Calculations on monoclinic Al5GaInAs7 (space group Cm, monoclinic) (-1% uniaxial deformation along [010]) with PET-OMat-S (machine-learned potential) yield a strain energy per atom of 0.778 meV/atom and a uniaxial stress (tension positive) of -1.007 GPa.
With RPBE, we obtain for trigonal barium antimonate (BaSb2O6) (space group P-31m, trigonal) an electron effective mass m* of 0.45 m_0.
With LDA, we obtain for tetragonal BiCuCs2Br6 (space group P4/mmm, tetragonal) (remark: doubtful: it includes the strain energy of another functional's geometry) a formation energy from the elements of -1.29 eV per atom.
Calculations on hexagonal AlC (space group P63/mmc, hexagonal) with r2SCAN yield a N(E) within ~0.2 eV of E_F of 0.458 states/eV per atom and a Fermi velocity averaged over the Fermi surface of 5.028 10⁵ m/s.
Calculations on tetragonal Hf2SrBaO6 (space group P4/mmm, tetragonal) ((100) in-plane biaxial strain of +2%) with PBE yield an electron effective mass m* of 0.47 m_0.
With optB88-vdW, we obtain for Ag (space group Fm-3m) a volume per atom of 18.3 Å3/atom. In experiments on it, the volume is 16.87 Å³/atom (diffraction).
With PW91, we obtain for cubic ZnCoFeSi (space group F-43m, cubic) (under 6 GPa pressure) a net spin moment of 0.81 μB per atom.
Calculations on ScInO3 (space group Pm-3m) with SevenNet-0 (machine-learned potential) yield a polycrystalline shear modulus in the Voigt-Reuss-Hill approximation of 23.79 GPa, a VRH Young's modulus of 67.08 GPa, a single-crystal elastic constant C11 of 243.7 GPa, a single-crystal elastic constant C12 of 64.74 GPa, a single-crystal elastic constant C44 of 5.35 GPa and a Poisson's ratio (Hill) of 0.410.